According to DFT-PBEsol, CuAu-type CuInS2 (uniaxial [100] strain of +2%, laterally clamped) has a frequency of the lowest Γ-point optical mode (negative values denote imaginary frequencies) of 65.97 cm-1. According to DFT-PBEsol, hexagonal InN has a volume of 15.5 Å3/atom. In the lab, it shows a volume of 15.39 Å³/atom (diffraction). According to DFT (r2SCAN), ZrNb3Mo2C3 (space group No. 156) has an average DOS within approximately ±0.2 eV of the Fermi level of 0.484 states/eV per atom. According to MACE-MPA-0 (machine-learned potential), CdZnO2 (space group P-4m2) has a volume of 14.5 Å3/atom. According to DFT-PBE, Sn2Si3CGe4 (space group No. 160) (-1.5% (0001) biaxial strain) has a (0001) out-of-plane strain of 0.697 %. At the DFT-PBE level, NbRuO4 (space group No. 65) shows a density ρ of 6.233 g/cc, a mean NN distance of 2.013 Å, a cell length a of 6.697 Å, a cell length b of 6.734 Å, a unit cell dimension c of 3.048 Å and a mean bond length between the Ru site and its 6 nearest neighbours of 2.036 Å. According to HSE06@PBE, CaAl2Si2-type BaCd2As2 has a calculated VBM–CBM gap of 0.70 eV. In experiments on it, the band gap is 0.73 eV (powder, photoluminescence). At the DFT-PBEsol level, Si5GeN8 (space group Pm) (-1.6% biaxial strain in the (100) plane) shows a volume of 10.6 Å3/atom. According to DFT-PBEsol, CaVAsO6 (space group No. 8) (-0.5% (001) biaxial strain) has an average electron effective mass of 4.45 m_e. According to PET-OMat-S (machine-learned potential), Pt5Pd2NiSi8 (space group Pm) (+1.2% uniaxial strain along [010]) has a volume of 14.9 Å3/atom. At the PW91 level, ZrTiSi2 (space group Cmmm) (remark: doubtful: it includes the strain energy of another functional's geometry) shows an E_f of -0.49 eV atom⁻¹. At the DFT-PBEsol level, VC (space group No. 187) (+1% (0001) biaxial strain) shows a (0001) out-of-plane strain of -0.500 %. At the DFT-PBE level, InAuP2 (space group No. 160) shows an average DOS within approximately ±0.2 eV of the Fermi level of 0.544 states/eV per atom and a Fermi velocity averaged over the Fermi surface of 6.163 10⁵ m/s. At the AM05 level, FeIr2Sn3 (space group Cmmm) shows a net magnetization of 0.28 Bohr magnetons per atom. According to GW (G₀W₀@PBE), wurtzite LiBr (uniaxial [1-100] strain of -4.5%, laterally clamped) has a calculated VBM–CBM gap of 7.43 eV. When unstrained LiBr (rock salt, Fm-3m) is measured, the band gap is 7.6 eV (mostly low-temperature values). According to DFT-PBE, Y2In3N5 (space group No. 139) (at the lattice parameters of Y2Sc3N5) has a calculated minimum direct band gap of 0.601 eV.